cubic Ca2TiSiO6 (Fm-3m), biaxial ε∥ = +3%, (001) plane / r2SCAN meta-GGA / density 3.951 g/cm³ / mean distance to the nearest neighbour 1.971 Å / shortest distance from O to its first shell of neighbours 1.737 Å / longest distance from O to its first shell of neighbours 1.987 Å / strain normal to the (001) plane -1.920 %
rock-salt yttrium antimonide / DFT (PBE) / density 5.859 g/cm³ / mean distance to the nearest neighbour 3.102 Å / lattice constant a 6.204 Å / mean distance from the Sb site to its 6 nearest neighbours 3.102 Å [experiment: density 5.97 g/cm³ (cubic), a = 6.165 Å (NaCl type)]
tetragonal CaIrSi3 (I4mm) / DFT (PBEsol) / density 6.134 g/cm³ / mean distance to the nearest neighbour 2.497 Å / lattice constant a 4.171 Å / lattice constant c 9.849 Å / mean distance from the Ca site to its 17 nearest neighbours 3.222 Å [experiment: a = 4.196 Å (298 K, powder X-ray diffraction)]
HfSnO4 (P-4m2) / DFT (PBEsol) / density 8.939 g/cm³ / mean distance to the nearest neighbour 2.038 Å / lattice constant a 3.558 Å / lattice constant c 5.299 Å / mean distance from the Sn site to its 4 nearest neighbours 2.047 Å
cubic MoC (Fm-3m) / DFT (PBE) / density 8.597 g/cm³ / mean distance to the nearest neighbour 2.185 Å / lattice constant a 4.369 Å / mean distance from the Mo site to its 6 nearest neighbours 2.185 Å [experiment: density 9.15 g/cm³ (fcc), a = 4.278 Å (fcc (B1), metastable, rapidly quenched)]
Ta4BC (P4/nbm) / r2SCAN meta-GGA / density 15.63 g/cm³ / mean distance to the nearest neighbour 2.439 Å / lattice constant a 5.672 Å / lattice constant c 4.932 Å
orthorhombic Ba2Si3Ge (C222) / DFT (PBEsol) / density 4.684 g/cm³ / mean distance to the nearest neighbour 2.681 Å / lattice constant a 6.559 Å / lattice constant b 14.21 Å / lattice constant c 6.564 Å
cubic MoRu3 (Pm-3m) / DFT (PBEsol) / density 11.99 g/cm³ / mean distance to the nearest neighbour 2.693 Å / lattice constant a 3.809 Å / mean distance from the Mo site to its 12 nearest neighbours 2.693 Å
rhombohedral CsLiNb2O6 (R32) / DFT (PBEsol) / density 5.392 g/cm³ / mean distance to the nearest neighbour 2.171 Å / lattice constant a 5.683 Å / lattice constant c 13.93 Å / mean distance from the Cs site to its 12 nearest neighbours 2.842 Å
PtS2 (P63/mmc) / r²SCAN+D3(BJ) / density 7.862 g/cm³ / mean distance to the nearest neighbour 2.436 Å / lattice constant a 3.445 Å / lattice constant c 10.65 Å / shortest distance from Pt to another atom 2.436 Å [experiment: PtS2 (hexagonal, P-3m1): density 7.85 g/cm³ (298 K)]
MnCu3N (P4/mmm) / DFT (PBEsol) (remark: not the ground state) / density 7.808 g/cm³ / mean distance to the nearest neighbour 2.061 Å / lattice constant a 3.807 Å / lattice constant c 3.810 Å / mean distance from the Cu site to its first shell of neighbours 2.495 Å
Ga6Sb5As (P3m1) / DFT (PBEsol) / density 5.523 g/cm³ / mean distance to the nearest neighbour 2.596 Å / lattice constant a 4.278 Å / lattice constant c 20.91 Å / mean distance from the Sb site to its 4 nearest neighbours 2.634 Å
hexagonal ZrSiC2 (P63mc) / DFT (PBE) / density 4.429 g/cm³ / mean distance to the nearest neighbour 1.983 Å / lattice constant a 3.313 Å / lattice constant c 11.30 Å / mean distance from the Zr site to its 4 nearest neighbours 2.158 Å
AgAsO2 (C2/m) / DFT (PBEsol) / density 5.938 g/cm³ / mean distance to the nearest neighbour 1.911 Å / lattice constant a 12.43 Å / lattice constant b 3.058 Å / lattice constant c 6.353 Å / β of the conventional cell 95.50 °
rhombohedral YNbC2 (R-3m) / DFT (PBEsol) / density 6.634 g/cm³ / mean distance to the nearest neighbour 2.298 Å / lattice constant a 3.276 Å / lattice constant c 16.63 Å / mean distance from the Y site to its 6 nearest neighbours 2.451 Å
rhombohedral LuBiAl2O6 (R32) / DFT (PBE) / density 8.375 g/cm³ / mean distance to the nearest neighbour 1.988 Å / lattice constant a 5.338 Å / lattice constant c 12.87 Å / mean distance from the Bi site to its 3 nearest neighbours 2.335 Å
trigonal Zn2SeTe (P3m1) / DFT (PBEsol) / density 5.566 g/cm³ / mean distance to the nearest neighbour 2.492 Å / lattice constant a 4.136 Å / lattice constant c 6.795 Å / mean distance from the Zn site to its 4 nearest neighbours 2.540 Å
SrPbHf2O6 (P4/mmm) / DFT (PBE) / density 8.643 g/cm³ / mean distance to the nearest neighbour 2.246 Å / lattice constant a 4.156 Å / lattice constant c 8.317 Å / mean distance from the Hf site to its 6 nearest neighbours 2.079 Å
trigonal Nb2SSe2Te (P3m1) / PBE+D3(BJ) / density 6.469 g/cm³ / mean distance to the nearest neighbour 2.581 Å / lattice constant a 3.429 Å / lattice constant c 12.69 Å / mean distance from the Nb site to its 6 nearest neighbours 2.611 Å
Ge9Sn (R3m) / DFT (PBEsol) / density 5.341 g/cm³ / mean distance to the nearest neighbour 2.473 Å / lattice constant a 4.078 Å / lattice constant c 50.01 Å / mean distance from the Sn site to its 4 nearest neighbours 2.587 Å
trigonal LiW3S6 (P-3m1) / PBE+D3(BJ) / density 7.731 g/cm³ / mean distance to the nearest neighbour 2.429 Å / lattice constant a 3.204 Å / lattice constant c 18.14 Å / mean distance from the W site to its 6 nearest neighbours 2.431 Å
wurtzite indium phosphide / DFT (PBE) / density 4.581 g/cm³ / mean distance to the nearest neighbour 2.577 Å / lattice constant a 4.206 Å / lattice constant c 6.900 Å / mean distance from the P site to its 4 nearest neighbours 2.580 Å [experiment: InP (P63mc): a = 4.142, c = 6.801 Å (nanostructure, X-ray diffraction); InP (cubic, F-43m): density 4.81 g/cm³ (300 K)]
GaInAlN3 (P3m1) / DFT (PBE) / density 6.765 g/cm³ / mean distance to the nearest neighbour 2.144 Å / lattice constant a 3.075 Å / lattice constant c 7.601 Å / mean distance from the Ga site to its 6 nearest neighbours 2.154 Å
wurtzite gallium antimonide (P63mc) / DFT (PBE) / density 5.295 g/cm³ / mean distance to the nearest neighbour 2.689 Å / lattice constant a 4.382 Å / lattice constant c 7.224 Å / mean distance from the Sb site to its 4 nearest neighbours 2.692 Å [experiment: GaSb (zincblende, F-43m): density 5.614 g/cm³]